Simulation summary

| Crystal | Space group | Case | Functional | Remark | Result | experiment |
|---|---|---|---|---|---|---|
| CsNaSe | #129 | neutral H interstitial defect, simulation box of 24 atoms | MS0 | - | cell spin magnetic moment 1 μ_B; largest on-site spin moment 0.221 μ_B | - |
| BaMg2As2O8 | #148 | W atom occupying an As lattice site, site fraction 1/8 | N12 | - | cell spin magnetic moment 0.927 μ_B; largest on-site spin moment 0.609 μ_B | - |
| Ca3Mg7Ag4 | #12 | neutral Mg vacancy (site 3 of 4), pure-element reservoirs, 42-atom supercell | MACE-MPA-0 (machine-learned potential) | - | energy of formation 1.0 eV | - |
| (11-20)-oriented CaVB4 surface | #191 | film thickness 9.1 Å | r²SCAN | - | specific surface energy 2.1 J m-2 | - |
| L12 Ni3In | - | Sb atom occupying an In lattice site, site fraction 1/8 | GGA-PBEsol | - | ΔE_sub -0.7 eV | - |
| Co2PtTe4 | Fd-3m | neutral Pt-on-Co antisite, 28-atom cell | r²SCAN | - | average outward breathing displacement of the defect's nearest neighbours 0.114 Å; max. displacement of host atoms 0.135 Å | - |
| (1 0 0)-oriented YTaN2O surface | #62 | film thickness 8.5 Å | HSE06 | - | calculated bandgap energy 2.6 eV | bulk YTaN2O (alloy, Pnma): band gap = 2.1 eV (diffuse reflectance) |
| Sb6S4Te5 | Cm | - | rVV10 | doubtful: the gap is so narrow that the bands may be inverted | electron effective mass 0.15 mₑ | - |
| MgLaPd2Ga | #119 | Si atom occupying a Ga lattice site, site fraction 1/5 | r2SCAN+rVV10 | - | ΔE_sub 0.1 eV | - |
| Ba3Fe2PbO9 | P-3m1 | - | LAK | doubtful: it includes the strain energy of another functional's geometry | E_form -2.1 eV atom⁻¹ | - |
| (11-20)-oriented Ir2PdNi surface | #166 | film thickness 5.4 Å | SOGGA | doubtful: it includes the strain energy of another functional's geometry | specific surface energy 3.0 J m-2 | - |
| (0 1 0)-oriented double perovskite Sc2MnNiO6 surface | - | film thickness 8.0 Å | GGA-PBEsol | not the ground state | valence band maximum below the vacuum level 5.2 eV | - |
| K2Na2SSe | P4mm | neutral Se-on-S antisite, 48-atom cell | HSE06 | - | calculated largest eigenvalue gap in the neighborhood of the Fermi level 3.156 eV; calculated energy separation between the highest filled and lowest empty states 3.156 eV | - |
| (1 1 0)-oriented AuGeP2 surface | #122 | film thickness 7.8 Å | TASK | - | electron affinity 5.0 eV | - |
| TaNbMo6 | #123 | W atom occupying a Nb lattice site, site fraction 1/4 | mBEEF | doubtful: it includes the strain energy of another functional's geometry | ΔE_sub 0.2 eV | - |
| TaRu | - | (010) film, about 10 Å thick, with Co for the outermost Ru | optB86b-vdW+SOC | - | calculated bandgap energy 0.0 eV | - |
| HfTi3Mo4C8 | #10 | neutral C vacancy (site 3 of 3), simulation box of 32 atoms | HSE12s | - | DOS near E_F (about ±0.4 eV) 0.263 states/eV per atom | - |
| Ag2TeS3 | #9 | - | HISS+SOC | - | calculated minimum direct energy gap 2.890 eV | - |
| Hf2SnGeO8 | C2/m | neutral O vacancy (next to 1 Ge and 2 Hf), 36-atom cell, from the pure elements | BLYP | doubtful: it includes the strain energy of another functional's geometry | energy of formation 4.4 eV | - |
| TaNbW4Mo2 | #115 | neutral W vacancy (site 1 of 3), pure-element reservoirs, 32-atom supercell | r²SCAN | - | energy of formation 5.3 eV | - |
| Ta4Nb2C3 | #157 | neutral native Ta interstitial, pure-element reservoirs, 27-atom supercell | GGA-PBEsol | - | energy of formation 8.3 eV | - |
| beta-CsBiS2 | - | - | CHGNet 0.3.0+D3(BJ) (machine-learned potential) | - | V/N 32 Å^3/atom | - |
| BaSrPdAl | R3m | (11-20) surface, 11.0 Å film | HSE03 | doubtful: it includes the strain energy of another functional's geometry | specific surface energy 0.5 J m-2 | - |
| Mn7PdN2 | #123 | Cl atom occupying a N lattice site, site fraction 1/8 | r²SCAN | - | DOS near E_F (about ±0.4 eV) 0.508 states/eV per atom; DOS spin polarization near E_F -54.87 %; largest on-site spin moment 4.051 μ_B | - |